* TlGdCuI5 (#15): r²SCAN V/N 41.2 Å³ per atom
* Ru2BP (#31): r²SCAN V/N 11.7 Å³ per atom
* NaMg2PS (P3m1): r²SCAN V/N 21.6 Å³ per atom
* PbSiF6 (R-3m): GGA-PBE V/N 12.8 Å³ per atom
* MgAg3Al2 (Immm): r²SCAN V/N 16.6 Å³ per atom
* Zr4Al3 (#191): r²SCAN V/N 19.8 Å³ per atom
* CeTi3N5 (#63): GGA-PBE V/N 10.9 Å³ per atom
* Cs2TlBiBr6 (#12): r²SCAN+rVV10 V/N 39.4 Å³ per atom
* CaAu (#221): r²SCAN V/N 23.4 Å³ per atom
* K2Co2O5 (#12): r²SCAN+U V/N 14.8 Å³ per atom
* Na3MoCl6 (#163): r²SCAN+U V/N 25.1 Å³ per atom; vs experiment: volume = 25.05 Å³/atom (293 K, diffraction)
* Ni3HgN (#221): r²SCAN+rVV10 V/N 11.2 Å³ per atom
* RbBr7 (#8): r²SCAN+rVV10 V/N 36.0 Å³ per atom
* LiRh2AsO6 (#12): r²SCAN V/N 11.2 Å³ per atom
* β-NaVO3 (Pnma): r²SCAN+rVV10 V/N 13.2 Å³ per atom; vs experiment: volume = 13.85 Å³/atom (diffraction)
* BaPbF6 (#148): r²SCAN+rVV10 V/N 14.6 Å³ per atom; vs experiment: BaPbF6 (R-3m): volume = 15.08 Å³/atom (diffraction)
* Rh2Cu (#164): GGA-PBE V/N 13.5 Å³ per atom
* La2NiZn3 (#8): GGA-PBE V/N 21.3 Å³ per atom
* Rh2IrO6 (P42/mnm): r²SCAN V/N 10.4 Å³ per atom
* Na4SiSe4 (#114): r²SCAN V/N 25.4 Å³ per atom; vs experiment: Na4SiSe4 (Pnma): volume = 25.83 Å³/atom (294 K, diffraction)
* zinc-blende GaN (#216): r²SCAN V/N 11.4 Å³ per atom; vs experiment: GaN (P63mc): volume = 11.52 Å³/atom (diffraction)
* La2CuAuSe4 (P21212): r²SCAN+rVV10 V/N 24.2 Å³ per atom
* CaZrSiO5 (#15): r²SCAN V/N 12.8 Å³ per atom
* K2VIO7 (#2): r²SCAN+U V/N 16.2 Å³ per atom